Computed values

We ran DFT-r2SCAN on Yb₂IrGe₂ in C2/m and found that its volume is 20.6 Å³/atom. Experimentally, Yb2IrGe2 (C2/m) has a volume of 19.61 Å³/atom (diffraction).
When CaBe2Ge2-type SrPt₂As₂ is calculated with DFT-r2SCAN, the volume is 20.0 Å³/atom.
We ran r2SCAN+rVV10 on Cs₂AgCl₃ in Pnma and found that its volume is 33.7 Å³/atom. Experiment gives it a volume of 34.51 Å³/atom (diffraction).
We ran r2SCAN+U on MgV₅O₁₀ in P1 and found that its volume is 10.9 Å³/atom.
We ran DFT-r2SCAN on InP3O9 in Cc and found that its volume is 13.3 Å³/atom. Experiment gives it a volume of 13.12 Å³/atom (diffraction).
When V₄GaC₃ in P6₃/mmc is calculated with DFT-r2SCAN, the volume is 10.3 Å³/atom.
When AsTeSe₂ in P1 is calculated with r2SCAN+rVV10, the volume is 31.9 Å³/atom.
We ran DFT-r2SCAN on Zr₂CoP in P2₁/m and found that its volume is 16.7 Å³/atom.
When LiUO₂(AsO₄)·4H₂O in P4/n is calculated with r2SCAN+rVV10, the volume is 10.5 Å³/atom. In experiments on it, the volume is 11.02 Å³/atom (diffraction).
When Sm₃AuO₆ in P1̄ is calculated with DFT-r2SCAN, the volume is 14.4 Å³/atom. Experiment gives Sm3AuO6 (P-1) a volume of 14.46 Å³/atom (diffraction).
We ran r2SCAN+U on LiCo₂O₄ in C2/c and found that its volume is 9.0 Å³/atom.
When Ba₃VO₅ in I4/mcm is calculated with r2SCAN+U, the volume is 17.4 Å³/atom.